[SevenNet-l3i5 (machine-learned potential)] Y₂TiCoO₆ [Fm-3m] (remark: without LO-TO splitting): maximum zone-center phonon frequency (no LO-TO splitting) = 741 1/cm
[PBEsol] L10 VIr, -0.75% (001) biaxial strain (remark: without LO-TO splitting): maximum zone-center phonon frequency (no LO-TO splitting) = 256 1/cm
[PBEsol] InGa2N3 [I-4m2], +2% biaxial strain in the (001) plane (remark: without LO-TO splitting): maximum zone-center phonon frequency (no LO-TO splitting) = 618 1/cm
[RPBE] Al₂Co [P-3m1] (remark: without LO-TO splitting): maximum zone-center phonon frequency (no LO-TO splitting) = 382 1/cm
[PBEsol] smithsonite (zinc carbonate) [R-3c], -0.8% (0001) biaxial strain (remark: without LO-TO splitting): maximum zone-center phonon frequency (no LO-TO splitting) = 1408 1/cm [observed: unstrained ZnCO3 (R-3c): highest zone-centre phonon = 1408 cm⁻¹ (powder, Raman)]
[MACE-MPA-0+D3(BJ) (machine-learned potential)] HfSeTe [P2/m] (remark: without LO-TO splitting): maximum zone-center phonon frequency (no LO-TO splitting) = 191 1/cm
[PBEsol] Sc₅AlN₆ [Cm] (remark: without LO-TO splitting): maximum zone-center phonon frequency (no LO-TO splitting) = 692 1/cm
[r2SCAN] wurtzite aluminum antimonide [P6₃mc] (remark: without LO-TO splitting): maximum zone-center phonon frequency (no LO-TO splitting) = 325 1/cm [observed: AlSb (F-43m): highest zone-centre phonon = 319 cm⁻¹ (infrared reststrahlen reflectivity)]
[PET-OMAD-S (machine-learned potential)] Al2PSb [P-4m2], +2.4% shear strain between [110] and [001] (remark: without LO-TO splitting): maximum zone-center phonon frequency (no LO-TO splitting) = 386 1/cm
[rigid-ion Morse (force field)] MgZnO₂ [P-4m2], +2.4% (100) biaxial strain (remark: without LO-TO splitting): maximum zone-center phonon frequency (no LO-TO splitting) = 588 1/cm
[PBEsol] MnBr₂ (manganese dibromide), 2D slab (remark: without LO-TO splitting): maximum zone-center phonon frequency (no LO-TO splitting) = 239 1/cm
[PET-OMAD-S (machine-learned potential)] LiPtCdGa [F-43m] (remark: without LO-TO splitting): maximum zone-center phonon frequency (no LO-TO splitting) = 333 1/cm
[PBEsol] ZrN [P63/mmc], -1.5% biaxial strain in the (0001) plane (remark: without LO-TO splitting): maximum zone-center phonon frequency (no LO-TO splitting) = 645 1/cm
[PBE] IrRh [P4/mmm], under biaxial strain of -2.25% in the (001) plane, other dimensions fixed (remark: without LO-TO splitting): maximum zone-center phonon frequency (no LO-TO splitting) = 229 1/cm
[PET-MAD-S 1.6 (machine-learned potential)] ZnTe (zinc telluride) [P6₄22] (remark: without LO-TO splitting): maximum zone-center phonon frequency (no LO-TO splitting) = 189 1/cm [observed: ZnTe (zinc blende, F-43m): highest zone-centre phonon = 177 cm⁻¹ (single crystal, 300 K, off-resonance Raman)]
[LDA] InSe (indium monoselenide), 2D slab, both in-plane lattice constants changed by +2% (remark: without LO-TO splitting): maximum zone-center phonon frequency (no LO-TO splitting) = 227 1/cm